Computed values

compound; space group; case; functional; remark; result; experiment
Ta7WSi16; P3121; -; DFT (PBEsol); -; total magnetic moment per atom 0.00 Bohr magnetons per atom; -
H3P7O9; P-1; -; r2SCAN meta-GGA; -; total magnetic moment per atom 0.00 Bohr magnetons per atom; -
Zr18O4N17; C2/m; (001) slab; DFT (PBEsol); -; surface formation energy 0.18 J m⁻²; -
Ba2Gd7Sb5Te4; I4/mmm; -; r2SCAN meta-GGA; -; atomic volume 33.2 A^3/atom; -
CaAg2Te2; P-3m1; -; HSE06 hybrid DFT; -; theoretical Eg 1.82 eV; -
Be15Al2Si15P32; P-4; (201) slab; r2SCAN meta-GGA; may be polar; surface formation energy 1.36 J m⁻²; -
Ni2Co3O8; C2/m; -; r2SCAN meta-GGA; -; "G 94 GPa; E 241 GPa"; -
HfTi2Mo3C6; P63/mcm; (11-21) slab; r2SCAN meta-GGA; -; surface formation energy 2.90 J m⁻²; -
ScAlO3 perovskite; Pnma; -; first-order quasi-harmonic phonons in HSE06 (with r²SCAN's k-mesh correction); -; "HSE06 volume at 300 K including vibrational effects 9.36 A^3/atom; proportion of the positive thermal expansion contribution cancelled by negative-Grüneisen phonons at 300 K in HSE06 0.00 %"; volume 9.30 Å³/atom (283 K, diffraction)
FeSi-type RuSi; P213; -; r2SCAN meta-GGA; -; "crystal density 8.24 g/cc; energy relative to competing phases -77 meV atom⁻¹; cohesive energy per atom 6.13 eV per atom"; density 8.3 g/cm³ (cubic, T^4)
V2O5; P4/n; -; HSEsol; -; total magnetic moment per atom 0.00 Bohr magnetons per atom; -
ordered LiCaSb0.75As0.25; Pmn21; -; the study of doping limits (r²SCAN+rVV10, against HSE06's band edges); -; "p-type dopability limit above the valence band edge -0.95 eV; n-type pinning energy below the CBM -0.29 eV"; -